Computed values

We ran GGA-PBE on Sn2GeSeTe2 (space group P3m1) (+4.5% shear strain between [1-100] and [0001]) and found that its calculated band-gap energy is 0.26 eV.
We ran HSE06@PBE on indium monotelluride (space group R3m, #160) and found that its calculated band-gap energy is 0.66 eV. In the lab, InTe (I4/mcm) shows a band gap of 0.22 eV (polycrystal, optical absorption).
We ran GGA-PBE on B20 RuGe (space group P213) (remark: doubtful: the gap is so narrow that the bands may be crossed or inverted) and found that its calculated band-gap energy is 0.13 eV. As measured, it has a band gap of 0.15 eV (B20 cubic, ceramic, electrical resistivity).
When ordered In0.875Al0.125As (space group P-42m, #111) is calculated with HSE, the calculated band-gap energy is 0.66 eV.
When ScNbSe4 (space group P-6m2, #187) (+2.4% (0001) biaxial strain) is calculated with PBE+D3(BJ), the calculated band-gap energy is 0.00 eV.
We ran GW (G₀W₀@PBE) on Hf3SnO8 (space group P-4m2, #115) (under an applied pressure of 12 GPa) and found that its calculated band-gap energy is 4.09 eV.
We ran PBE0 on W3MoS6Se2 (space group P3m1) and found that its calculated band-gap energy is 1.88 eV.
We ran r²SCAN on TiSnN2 (space group R-3m, #166) (under an applied pressure of 7.5 GPa) and found that its calculated band-gap energy is 0.00 eV.
When CdI2-type hafnium diselenide (-1.5% (0001) biaxial strain) is calculated with GGA-PBE (remark: doubtful: the gap is so narrow that the bands may be crossed or inverted), the calculated band-gap energy is 0.04 eV. When unstrained HfSe2 (P-3m1) is measured, the band gap is 1.1 eV.
When Y3AlO6 (space group Cm, #8) (+2.4% (001) biaxial strain) is calculated with HSE06@PBE, the calculated band-gap energy is 5.36 eV.
When GeSi3O8 (space group P3) (at 3 GPa) is calculated with r2SCAN+D3(BJ), the calculated band-gap energy is 5.50 eV.
We ran HSE06@PBE on CaMg2Sb2 (space group P-3m1, #164) (ε_[11-20] = +1%, uniaxial) and found that its calculated band-gap energy is 1.33 eV.
When Mn2GaAl2Pb (space group P4mm, #99) is calculated with GGA-PBEsol, the calculated band-gap energy is 0.00 eV.
When Fe4O3F5 (space group Amm2, #38) (ε_[010] = -0.75%, uniaxial) is calculated with GGA-PBEsol, the calculated band-gap energy is 0.00 eV.
We ran GGA-PBEsol on ordered Ba0.5Sr0.5HfO3 (space group Amm2, #38) and found that its calculated band-gap energy is 3.63 eV.
We ran r²SCAN on B11 TiAg (space group P4/nmm) (+0.8% biaxial strain in the (110) plane) and found that its calculated band-gap energy is 0.00 eV.
When Mg5Ag (space group R32, #155) is calculated with WC, the calculated band-gap energy is 0.00 eV.
When an isolated sheet of InNbN2Br2 is calculated with HSE, the calculated band-gap energy is 2.22 eV.
When an isolated sheet of GeSb2Se4 (in-plane strain: -0.75%, biaxial) is calculated with HSE06@PBE, the calculated band-gap energy is 0.51 eV.
We ran GGA-PBE on Ni2GaAs (space group Pmc21, #26) (under +1.5% shear between [010] and [001]) and found that its calculated band-gap energy is 0.00 eV.
When ordered Sc0.75Ga0.25N (space group C2/m, #12) is calculated with HSE, the calculated band-gap energy is 1.64 eV.
When ordered Sn0.25Ge0.75 (space group P-4m2, #115) is calculated with WC, the calculated band-gap energy is 0.00 eV.
When In5AlP6 (space group P-4m2, #115) (ε_[001] = +1.2%, uniaxial) is calculated with HSE06@PBE, the calculated band-gap energy is 1.38 eV.
We ran PBE0 on ordered Sn0.5Si0.5O2 (space group C2, #5) (at the lattice parameters of GeSiO4) and found that its calculated band-gap energy is 5.08 eV.